{"formula": "Sc3AuN", "sg": "R-3c", "xc": "r2SCAN", "mean atomic volume [Å³ per atom]": 16.8}
{"formula": "Sc6HfIn", "sg": "P4/mmm", "xc": "r2SCAN", "mean atomic volume [Å³ per atom]": 23.6}
{"formula": "C32H16F12N6O4S8Zn", "sg": "P-1", "xc": "r2SCAN+rVV10", "mean atomic volume [Å³ per atom]": 12.1}
{"formula": "Pb2PdF6", "sg": "Cmce", "xc": "r2SCAN", "mean atomic volume [Å³ per atom]": 16.2}
{"formula": "K4Tl3Cl8", "sg": "C2/m", "xc": "r2SCAN+rVV10", "mean atomic volume [Å³ per atom]": 31.0}
{"formula": "Na2TcH9", "sg": "P-62m", "xc": "r2SCAN", "mean atomic volume [Å³ per atom]": 9.1}
{"formula": "Ba2Mg3AgSn4", "sg": "P-4m2", "xc": "r2SCAN", "mean atomic volume [Å³ per atom]": 28.6}
{"formula": "Sc8SnS4", "sg": "I4/m", "xc": "r2SCAN", "mean atomic volume [Å³ per atom]": 20.6}
{"formula": "Cs2RhBr4F2", "sg": "I4/mmm", "xc": "r2SCAN+rVV10", "mean atomic volume [Å³ per atom]": 30.4}
{"formula": "CaScB4", "sg": "P6/mmm", "xc": "r2SCAN", "mean atomic volume [Å³ per atom]": 11.1}
{"formula": "NbCrMn4", "sg": "F-43m", "xc": "r2SCAN", "mean atomic volume [Å³ per atom]": 14.1}
{"formula": "FrSnSe2S", "sg": "P-1", "xc": "r2SCAN+rVV10", "mean atomic volume [Å³ per atom]": 32.8}
{"formula": "CrFePt2", "sg": "I-4m2", "xc": "r2SCAN", "mean atomic volume [Å³ per atom]": 14.2}
{"formula": "LaCo2Ni3", "sg": "Pmma", "xc": "r2SCAN", "mean atomic volume [Å³ per atom]": 14.4}
{"formula": "Ba4Ag2Au", "sg": "C2/m", "xc": "r2SCAN", "mean atomic volume [Å³ per atom]": 41.9}
{"formula": "Pd3Zn8", "sg": "C2/m", "xc": "r2SCAN", "mean atomic volume [Å³ per atom]": 13.9}
{"formula": "Cs4Ca3InBr12", "sg": "Im-3m", "xc": "r2SCAN+rVV10", "mean atomic volume [Å³ per atom]": 36.4}
{"formula": "LaScRuGe2", "sg": "I-4m2", "xc": "r2SCAN", "mean atomic volume [Å³ per atom]": 20.3}
{"formula": "BaAgAsS3", "sg": "C2/m", "xc": "r2SCAN+rVV10", "mean atomic volume [Å³ per atom]": 24.9}
{"formula": "Y2Rh3Sn5", "sg": "Cmc21", "observed": "volume 20.57 Å³/atom (diffraction)", "xc": "r2SCAN", "mean atomic volume [Å³ per atom]": 21.0}
{"formula": "K6O(PO4)Cl", "sg": "F-43m", "xc": "r2SCAN", "mean atomic volume [Å³ per atom]": 22.2}
{"formula": "Zr3Ti2Rh3", "sg": "Immm", "xc": "r2SCAN", "mean atomic volume [Å³ per atom]": 17.5}
{"formula": "CmSeCl", "sg": "Pnma", "xc": "r2SCAN", "mean atomic volume [Å³ per atom]": 23.6}
{"formula": "La2Co3", "sg": "Cmce", "observed": "volume 19.59 Å³/atom (diffraction)", "xc": "r2SCAN", "mean atomic volume [Å³ per atom]": 20.0}